Q: What does the RPA on parting layers (on PBEsol's orbitals, with r²SCAN+rVV10's spacing and relaxation) give for Dy1 Sb1 Se1 Te2 [R3m]?
A: The exfoliation energy per unit area at the RPA level is 20.8 meV/Å^2.

Task: estimate the r2SCAN result for HfNi3P2 [C2/m].
Answer: density 9.31 g/cc, energy relative to competing phases 27 meV per atom, cohesive energy 5.37 eV/atom and density of states at the Fermi level 0.45 per eV per atom

Q: What does r²SCAN+rVV10 give for Sb3 Se1 Zr5 [P63/mcm]?
A: The cell volume per atom is 21.3 Å3/atom.

Task: estimate the r2SCAN result for Mg1 O4 V2 [I41/amd].
Answer: density 4.27 g/cc, energy relative to competing phases -24 meV per atom and cohesive energy 5.97 eV/atom
When Mg1 O4 V2 (magnesiocoulsonite, Fd-3m) is measured, the density is 4.31 g/cm³.

Task: estimate the r²SCAN+rVV10 result for As3 Rb1 Sn3 [Pnma].
Answer: formation energy -0.33 eV/atom

Task: estimate the r²SCAN+rVV10 result for the (001) surface of Bi2 La1 Pd1 [P4/nmm].
Answer: specific surface energy 0.86 J m⁻²

Q: What does NEVPT2 give for Cd1 S3 Zn2 [Cc]?
A: The Co²⁺ ⁴A_2 → ⁴T_1(F) transition energy is 0.799 eV and the energy of the ⁴T_1(⁴P) absorption band of Co²⁺ is 2.32 eV.

Q: What does r²SCAN+rVV10 give for CdSnSb2 [I-42d]?
A: The elongation of the equilibrium crystal habit is 1.01, the flatness of the Wulff construction is 1, the proportion of the equilibrium particle surface occupied by the dominant facet type is 30 %, the weighted surface energy of the Wulff shape is 0.58 J m⁻², the formation energy E_f of 5 nm NPs is 0.099 eV/atom and the particle sphericity from the Wulff construction is 0.98.

Task: estimate the r2SCAN result for the (101) surface of PrIrAl6 [P4/mmm].
Answer: work function φ 3.72 eV

Q: What does r2SCAN give for Ag1 Pt4 Tb1 [F-43m]?
A: The formation energy is -0.81 eV/atom.

Task: estimate the r²SCAN+rVV10 result for Li1 Mg1 Se3 Tl1 [Cm].
Answer: formation energy -0.95 eV/atom

Task: estimate the r2SCAN result for the (100) surface of Zr6Mn7 [C2/m].
Answer: work function φ 3.82 eV

Task: estimate the the study of a defect (r²SCAN, against HSE06's band edges) result for a Mn-for-Si substitution (Mn_Si) in B3 Si1 [Imma].
Answer: formation energy of the defect with the Fermi level at mid-gap, under growth conditions that favour it 2.70 eV

Q: What does r2SCAN give for the (100) surface of cubic TaC?
A: The r²SCAN adsorption energy of CO is -0.86 eV.

Task: estimate the r²SCAN+rVV10 result for the (11-22) surface of Mg4 O9 Sb2 [P-3c1].
Answer: specific surface energy 2.16 J m⁻²

Task: estimate the r2SCAN result for the (001) surface of N3 Zr4 [C2/m].
Answer: work function φ 3.37 eV

Q: What does r2SCAN give for an interstitial Au atom (Au_i) in Al2 Fe3 Si3 [P-1]?
A: The binding energy (BE) of one additional Au atom is -3.34 eV, the change in cell volume induced by one extra gold atom is 21.5 Å3 and the change in total magnetization of the cell upon insertion of one Au atom is 1 Bohr magnetons.

Task: estimate the r2SCAN result for C3 Hf8 N2 [C2/m].
Answer: cell volume per atom 14.8 Å3/atom

Q: What does HSE06 give for O3 Pa1 Tl1 [Pm-3m]?
A: The HSE06 Fermi surface complexity factor for electrons is 2.9, the effective mass m* of electrons along the axis of smallest mass from the HSE06 hybrid functional is 1.37 m0, the maximum eigenvalue of the electron effective mass tensor at the HSE06 level is 1.37 m0, the min[E_CB2(k) − E_CB1(k)] for k near the CBM (HSE06) is 0.32 eV, the assured electron Fermi-surface complexity factor N_v*K* at the HSE06 level is 2.6 and the assured conduction-band density of states effective mass at the HSE06 level is 1.34 m0.

Q: What does r2SCAN give for the (20-1) surface of YAM (Y4Al2O9)?
A: The IP is 5.39 eV.

Task: estimate the r²SCAN+rVV10 result for the (201) surface of As4Se3 [Pnma].
Answer: specific surface energy 0.20 J m⁻²

Task: estimate the r²SCAN+U result for SrCaCrNbO6 [Pc].
Answer: magnetic moment per atom 0.00 μB/atom

Q: What does r2SCAN give for the (110) surface of chalcopyrite MgSiP2?
A: The IP is 5.64 eV.

Task: estimate the r2SCAN result for Ag7 Ba2 [R-3m].
Answer: formation energy -0.17 eV/atom

Task: estimate the r2SCAN result for the (110) surface of AgBO2 [Cc] (remark: may be polar).
Answer: specific surface energy 0.45 J m⁻²

Q: What does r2SCAN give for CuCd2GaTe4 [Pmn21]?
A: The cell volume per atom is 31.1 Å3/atom.

Task: estimate the r2SCAN result for the (0001) surface of ilmenite CdTiO3 [R-3].
Answer: molecular H2 adsorption energy (DFT, r2SCAN) -0.09 eV

Q: What does r2SCAN give for N3 Sn1 Y4 [P63/mmc]?
A: The elongation of the equilibrium crystal habit is 1.18, the flatness of the Wulff construction is 1, the proportion of the equilibrium particle surface occupied by the dominant facet type is 47 %, the weighted surface energy of the Wulff shape is 1.489 J m⁻², the formation energy E_f of 5 nm NPs is -1.438 eV/atom and the particle sphericity from the Wulff construction is 0.94.

Q: What does r²SCAN+rVV10 give for F12 H12 Hf1 O4 Ta1 [P-1]?
A: The bulk modulus B is 17 GPa.

Task: estimate the HSE06 result for olivine-type MgAl2S4.
Answer: calculated band-gap energy 4.05 eV
As measured, it has a band gap of 4.14 eV (single crystal, 300 K, optical energy gap).

Task: estimate the r2SCAN result for the (010) surface of Mg4Al3Ru(HPO4)4(PO4)4·8H2O [P1].
Answer: specific surface energy 0.66 J m⁻²

Task: estimate the r²SCAN+U result for Mg6 O8 Ti1 [Fm-3m].
Answer: cell volume per atom 10.0 Å3/atom